DFT results

crystal  symmetry  case  method  remark  work function φ [eV]  lab value
YPt2Al  R-3m  (11-20) surface, 8.7 Å film  optB88-vdW  -  4.2  -
NbCo2Ni  R-3m  (0001) surface, 6.2 Å film  r2SCAN  -  4.9  -
Hf2PtAu  #11  (010) face, 8.7 Å thin film  HSE06  -  4.2  -
In2Al  #70  (010) face, 9.7 Å thin film  HISS  -  4.1  -
FeRh2Ge  I4/mmm  (100) surface, 7.9 Å film  r2SCAN  -  4.6  -
Sc5IrPt4  #123  (110) face, 9.3 Å thin film  PBEsol  -  3.8  -
Pt4AgCu5  #123  (101) face, 5.4 Å thin film  LDA  -  5.1  -
PtAg5  #189  (10-10) face, 17.0 Å thin film  BEEF-vdW  -  4.4  -
Ta2Co3Si  #194  (10-10) face, 4.2 Å thin film  HSE06  -  4.1  -
CmO2  #225  (111) face, 9.3 Å thin film  PBEsol+SOC  doubtful  5.4  -
VW8  #139  (110) face, 19.9 Å thin film  HSE06  -  4.9  -
L10 CoNi  P4/mmm  (110) surface, 6.9 Å film  TM  -  4.7  -
B2 ScIr  Pm-3m  (110) surface, 13.5 Å film  r2SCAN  -  4.2  -
Ta2W3  -  (001)-cut slab, ~8 Å thick ({100} of the parent cubic lattice), outermost W replaced by Nb  PBEsol  -  4.0  -
Ir5InGa4  P4/mmm  (110) surface, 8.5 Å film  HISS  -  5.1  -
KAu3Sn3  #59  (100) face, 11.6 Å thin film  r2SCAN  -  3.9  -
Ag9Cu  P4/m  (110) surface, 4.5 Å film  PBEsol  doubtful: the k-mesh, or the interpolation on it, may be too coarse  4.2  -
Pd5Se4  #14  (100) face, 12.9 Å thin film  HSE06  -  5.4  -
Zr4NS  -  (110)-cut slab, thickness ≈ 8 Å, indexed as {100} in the underlying tetragonal cell  vdW-DF-cx  -  2.5  -
Ga2PSb  -  (010)-cut slab, ~7 Å slab cut parallel to the {11-20} planes of the hexagonal parent structure  PBEsol+D3(BJ)  -  4.6  -
MgPdGa  #107  (100) face, 4.9 Å thin film  rMS-RPBEl  -  3.9  -
HfTi4C2N3  C2/m  (001) surface, 14.5 Å film  r2SCAN+SOC  -  3.7  -
IrSi (iridium monosilicide)  #14  (100) face, 8.4 Å thin film  r2SCAN  -  5.0  IrSi (Pnma): work function = 5.08 eV (photoemission in UHV)
TiAg  -  (101)-cut slab, roughly 14 Å in thickness, outermost Ag sites occupied by Cd  r2SCAN  -  4.1  -
MnCo3  P-6m2  (11-20) surface, 4.9 Å film  PBEsol  doubtful: the cells may differ in a second way, such as a distortion that only some of them made, so their differences needn't come from the stated change  4.2  -
Pt3Pd  #194  (0001) face, 4.6 Å thin film  LDA  -  5.9  -
IrCoCuAl  #216  (110) face, 4.1 Å thin film  PBEsol  -  4.8  -
ScSbTe  #139  (100) face, 8.3 Å thin film  WC  -  4.3  -
Hf4AlP  I422  (100) surface, 6.5 Å film  HSE06  -  3.1  -
PtNi8  #139  (100) face, 7.5 Å thin film  HSEsol  doubtful: the cells may be in different spin or electronic states, so their differences needn't come from the stated change  4.2  -
Cu2Sb2S5  C2/m  sheet, 2 layers  mBEEF  -  6.2  -
cubic chromium(III) nitride  -  (001) face, 4.1 Å thin film  PBEsol  not the ground state  4.0  -